Simulation summary

Formula	Symmetry	Case	Method	Remark	Result	experiment
HgCd3S3Te	R3m	-	LDA	doubtful: it includes the strain energy of another functional's geometry	formation energy from the elements -0.51 eV atom⁻¹	-
CoNb6	I4/mmm	-	r2SCAN	-	volume 16.8 Å³ per atom	-
Ta3V3N10	Amm2	(001) in-plane biaxial strain of +1%, no out-of-plane cell relaxation	r2SCAN	doubtful	effective mass of electrons 1.00 m_e	-
MnPd8	I4/mmm	(110) in-plane biaxial strain of -1.5%, no out-of-plane cell relaxation	r2SCAN	-	mean density of states in a window of roughly ±0.2 eV centred on EF 0.861 states/eV per atom; electron spin polarization in an energy window around EF -24.76 %; maximum spin magnetic moment on a single atom 4.216 μ_B; mean in-plane stress (negative in compression) -6.107 GPa	-
Tl2NbBr2I4	I4/mmm	-	r2SCAN	-	crystal density 5.869 g/cm3; mean NN distance 2.929 Å; lattice constant a 8.422 Å; length of lattice vector c 9.327 Å; average Tl-site bond length (12 nearest neighbors) 3.928 Å	-
Co2Pt2Ni	Imm2	(001)-plane biaxial strain: -2.25%	PBEsol+DMFT	-	computed band gap 0.00 eV	-
PdPt2AgO6	Cmmm	-	PBEsol+DMFT	-	largest paramagnetic-state d-shell local moment at long times 0.006 μ_B; largest unscreened (instantaneous) d-shell local moment 0.843 μ_B; quasiparticle mass renormalisation 1.000	-
Nb4InGaC2	P-6m2	(0001)-plane biaxial strain: -2.4%	PET-MAD-S 1.6 (machine-learned potential)	-	energy relative to the unstrained structure 15.20 meV atom⁻¹; mean in-plane stress (negative in compression) -6.985 GPa	-
C4Cl3CoO4Ge	R3	under 1.5 GPa pressure	HSE06+D3(BJ)	-	volume 17.4 Å³ per atom	-
Ta8Mo	I4/mmm	-	EAM (force field)	without LO-TO splitting	top zone-centre optical mode 181 cm⁻¹	-
CdHgZn4Te6	P3m1	-	evGW0@r2SCAN	-	computed Eg^dir 1.415 eV	-
Co4NiCu	P-6	-	EAM (force field)	-	lowest q = 0 optical phonon frequency ν_opt (minus sign if imaginary) 130.2 cm⁻¹	-
LiMgFeO3	Imm2	-	r2SCAN	-	maximum spin magnetic moment on a single atom 4.038 μ_B	-
C6H5IN2	P-1	-	rVV10	doubtful	hole conductivity effective mass (directional harmonic mean) 2.891 m_e	-
PtPd2Zn6	C2/m	-	MACE-MPA-0 (machine-learned potential)	-	Hill shear modulus 37.46 GPa; VRH-averaged elastic modulus E 101.0 GPa; Hill-averaged Poisson ratio 0.349; longitudinal sound velocity vl (polycrystalline) 3.982 km/s; transverse elastic wave velocity in the polycrystal 1.919 km/s; Debye temperature ΘD from the average sound velocity 263.3 K	-
TiCo5	F-43m	(001)-plane biaxial strain: +1.5%	LDA	-	net magnetic moment μ 0.97 Bohr magnetons per atom	-
ScBr2I	C2/m	(001)-plane biaxial strain: -2.4%	HSE06+D3	-	volume 33.5 Å³ per atom	-
HfIrSn	F-43m	-	PBEsol	-	formation energy from the elements -0.71 eV atom⁻¹	-
C10H12N4O5S	P1	-	LDA	doubtful	hole conductivity effective mass (directional harmonic mean) 4.170 m_e	-
POF	P2_1	uniaxial strain ε = +3.6% along [001]	LDA	-	volume 15.0 Å³ per atom	-
Ag2SnSiTe4	P1	uniaxial strain ε = +1.5% along [010]	HSE06	-	computed band gap 0.43 eV	-
LiY2Cu2	P4/mbm	-	HISS	-	volume 22.1 Å³ per atom	-
La2CoGa10	I4/mmm	-	MACE-MPA-0 (machine-learned potential)	without LO-TO splitting	top zone-centre optical mode 245 cm⁻¹	-
Ba2MnSe4	Fmmm	uniaxial strain ε = -1% along [100]	PET-OMat-S (machine-learned potential)	not the ground state	energy relative to the unstrained structure 0.442 meV atom⁻¹; axial stress under uniaxial loading (tensile positive) -0.502 GPa	-
C8H6Se2	P2_1/c	under 4 GPa pressure	MGGAC	doubtful	effective mass of electrons 1.61 m_e	-
In7P2AsSb4	R3m	-	HSE12s	-	computed band gap 0.00 eV	-
CaSnSeO6	P312	-	SevenNet-l3i5 (machine-learned potential)	-	formation energy from the elements -1.55 eV atom⁻¹	-
La8Cu2Ag	C2/m	-	PBEsol	-	mean density of states in a window of roughly ±0.4 eV centred on EF 1.102 states/eV per atom	-
Sr6ZnIn	Cmmm	-	BEEF-vdW	-	mean density of states in a window of roughly ±0.2 eV centred on EF 0.916 states/eV per atom	-
As2SO2	C2	+4.5% biaxial strain in the (001) plane	LDA	-	hole conductivity effective mass (directional harmonic mean) 1.167 m_e	-
C8H4N2S2	P2_1/c	-	rVV10	-	volume 11.5 Å³ per atom	volume 11.69 Å³/atom (153 K, diffraction)
SrAgTeCl	P4/nmm	-	PBEsol+D3(BJ)	-	formation energy from the elements -1.46 eV atom⁻¹	-